Computed values

AlInSe2 (space group I-42d)
functional: DSH
calculated band gap: 2.16 eV

Al2O5Sr2 (space group Immm)
functional: WC
calculated smallest direct gap: 2.312 eV

Lu2S2Te (space group Immm)
functional: EV93
hole mass (harmonic mean over directions): 0.357 m_e

C26H12Br4GaS14 (space group P2_1/m), -1.6% biaxial strain in the (001) plane
functional: HSE06+D3(BJ)
density of states within about 0.4 eV of the Fermi level: 0.042 states/eV per atom

CoPtCu5 (space group Cm), +1% biaxial strain in the (001) plane
functional: PBEsol
net moment: 0.24 μB per atom

Co2Ru4Ni6Cu3 (space group C2/m), -2.25% uniaxial strain along [010]
functional: HSE12
net moment: 0.87 μB per atom

InSb2Sn (space group P4/mmm)
functional: r2SCAN-L
volume: 28.7 Å³ per atom

HfS8Sn2V (space group P3m1), -0.5% biaxial strain in the (0001) plane
functional: rev-vdW-DF2
lattice constant a: 3.561 Å
lattice constant c: 23.19 Å
density: 4.716 g/cm³
mean distance to the nearest neighbour: 2.521 Å
shortest distance from Hf to its first shell of neighbours: 2.532 Å
longest distance from Hf to its first shell of neighbours: 2.532 Å

cubic antiperovskite Ca3GeO (space group Pm-3m)
functional: r2SCAN
calculated smallest direct gap: 0.245 eV
experimental value: Ca3GeO (Imma): optical gap 0.8 eV (from a Tauc plot for a direct gap, at room temperature, by diffuse reflectance, on a pressed powder)

La2Ir3CuGa4 (space group P-4m2), +2% biaxial strain in the (110) plane
functional: PET-OMAD-S (machine-learned potential)
volume: 18.5 Å³ per atom

Al6CrTa (space group P4/mmm)
functional: r2SCAN
remark: doubtful
volume: 15.1 Å³ per atom

LaCr4Se8 (space group R-3m), no spin
functional: r2SCAN
density of states within about 0.4 eV of the Fermi level: 1.505 states/eV per atom
energy relative to the ferromagnetic start: 1886 meV per Cr atom

FGeSr (space group R-3m)
functional: r2SCAN
bulk modulus: 62 GPa

NaCa4Ta3O12 (space group Im-3m)
functional: MACE-MPA-0 (machine-learned potential)
lowest optical phonon at the zone centre (negative if imaginary): -228.1 cm⁻¹

AlGa2PSe3 (space group Cm)
functional: evGW@r2SCAN
calculated band gap: 2.19 eV

F6NO2V (space group Cmmm), at 2 GPa
functional: LDA
calculated band gap: 3.29 eV